DFT results

At the LDA level, PSc4Se3 (space group Pm-3m, no. 221) (+2% biaxial strain in the (111) plane) shows a calculated band gap of 0.00 eV.

At the HSE06 level, As2CaIr2 (space group I4/mmm, no. 139) (on the lattice of SrIr2As2) shows a calculated band gap of 0.00 eV.

According to HSE06, K2AgRhH6 (space group P-3m1) has a calculated band gap of 3.24 eV.

According to r2SCAN+rVV10, RhRuZnZr (space group Pmmm, no. 47) has a calculated band gap of 0.00 eV.

At the HSE06 level, CaMgS2 (space group P4/mmm, no. 123) (+3.6% biaxial strain in the (001) plane, other dimensions held) shows a calculated band gap of 2.90 eV.

At the DD-RSH-CAM level, YAlN2 (space group P3m1) (-1.5% biaxial strain in the (10-10) plane, other dimensions held) shows a calculated band gap of 3.22 eV.

According to HSE06, Nb2Fe3Sn2 (space group R3m) has a calculated band gap of 1.34 eV.

At the HISS level, Zr6CB5 (space group P4/mmm) shows a calculated band gap of 0.00 eV.

Experiment gives unstrained BN (P-6m2) an optical gap of 6.04 eV (deep-UV cryogenic micro-photoluminescence of the exciton). According to TASK, BN (space group P-6m2, no. 187) (-4.5% uniaxial strain along [1-100]) has a calculated band gap of 5.85 eV.

According to r2SCAN, TiCu2Al (space group Fm-3m) (-0.8% biaxial strain in the (001) plane) has a calculated band gap of 0.00 eV.

Experimentally, unstrained Ge2Hf (Cmcm) has a band gap of 0 eV (a metal, no gap). According to HSE03+SOC, C49 Ge2Hf (-1% uniaxial strain along [001]) has a calculated band gap of 0.00 eV.

According to GW (G₀W₀@r2SCAN), AlAsHNa (space group P63mc, no. 186) (-1% uniaxial strain along [11-20]) has a calculated band gap of 3.14 eV.